Calculated properties

| Crystal | Symmetry | System | Method | Remark | Result | observed |
|---|---|---|---|---|---|---|
| Ba2MoN3 | Cmce, no. 64 | - | r2SCAN | - | mass per unit volume 5.80 g cm⁻³; E_hull (compound itself excluded from the hull) 32 meV atom⁻¹; cohesive energy per atom 5.01 eV per atom; N(E_F) 0.37 per eV per atom | - |
| Al2Ge2Mg | P-3m1, no. 164 | - | r2SCAN | - | mean formation energy of a set of vacancies 1.30 eV | - |
| CoPdZr4 | I422, no. 97 | - | r2SCAN | - | net spin moment 0.0 Bohr magnetons per atom | - |
| CeMn2Ge4O12 | P4/nbm | interstitial O | r2SCAN+U | - | binding energy (BE) of one additional O atom -0.09 eV; relaxation volume of one O interstitial -11.4 Å³; change in total cell magnetisation on addition of one oxygen atom 0.00 Bohr magnetons; absolute value of the volume change upon addition of a single oxygen atom 11.43 Å³ | - |
| B4Ce | P4/mbm, no. 127 | - | PBEsol | - | net spin moment 0.0 Bohr magnetons per atom | - |
| Cd2MgO3 | Cmc21, no. 36 | (100) surface | r2SCAN | - | surface energy 1.0 J m⁻² | - |
| S2Sc2Te | Immm, no. 71 | - | r2SCAN+rVV10 | - | B_0 57 GPa | - |
| GeLi2PbS4 | I-42m, no. 121 | - | r2SCAN+rVV10 | - | G-modulus 23 GPa; Young's modulus 59 GPa | - |
| AgGaHg2S4 | I-42m, no. 121 | - | an optimally tuned hybrid (PBE-based) | - | short-range HFX fraction α_SR (tuned) 25.1 %; spread of the WF selected for tuning 2.30 Å² | - |
| ScBr | R-3m | - | r2SCAN+rVV10 | the magnetic order is undecided | net spin moment 0.4 Bohr magnetons per atom | - |
| Y4Sb2O | I4/mmm | - | r2SCAN | - | volume 24 Å^3/atom | - |
| Ni2NbSn | Fm-3m | (331) surface, no spin | LDA | - | WF 4.8 eV | - |
| As32Be15Si16Ti | I-4, no. 82 | - | r2SCAN | - | mass per unit volume 4.09 g cm⁻³; E_hull (compound itself excluded from the hull) 37 meV atom⁻¹; cohesive energy per atom 3.84 eV per atom | - |
| OZr6 | P2221, no. 17 | - | r2SCAN | - | B_0 115 GPa | - |
| Ga2O5Sr2 | Pbca, no. 61 | Zn interstitial defect (Zn_i) | r2SCAN, against HSE06's band edges | - | depth of the donor charge transition level from the CBM 1.28 eV; deepest defect level measured from the nearest band edge 1.28 eV | - |
| In2O6SnZn | R3, no. 146 | (0001) surface | r2SCAN | may be polar | surface energy 1.2 J m⁻² | - |
| Cr7IrNd8O24 | P-1, no. 2 | - | r2SCAN+U | - | G-modulus 89 GPa; Young's modulus 231 GPa | - |
| CdCl3Tl | Pnma, no. 62 | - | HSE06+D3 | - | volume 26 Å^3/atom | volume = 26.44 Å³/atom (diffraction) |
| CuNbO3 | C2, no. 5 | - | r2SCAN | - | E_form -2.1 eV per atom | - |
| In5P3S3 | Cm | - | r2SCAN+rVV10 | - | mass per unit volume 4.44 g cm⁻³; E_hull (compound itself excluded from the hull) 44 meV atom⁻¹; cohesive energy per atom 3.51 eV per atom | - |
| FeNdO3 perovskite | - | (001) surface | r2SCAN+U+rVV10 | - | surface energy 1.7 J m⁻² | - |
| calcite-type BInO3 | R-3c, no. 167 | - | an optimally tuned hybrid with spin-orbit coupling | - | theoretical band-gap energy 5.9 eV | band gap = 5.4 eV (powder) |
| Ag3Sn4Se8 | C2/m | - | r2SCAN+rVV10 | - | net spin moment 0.0 Bohr magnetons per atom | - |
| NaCl-type PZr | - | no spin | r2SCAN | - | mass per unit volume 5.48 g cm⁻³; cohesive energy per atom 6.05 eV per atom; N(E_F) 0.454 per eV per atom | PZr (α, Fm-3m): density = 5.43 g/cm³ (X-ray) |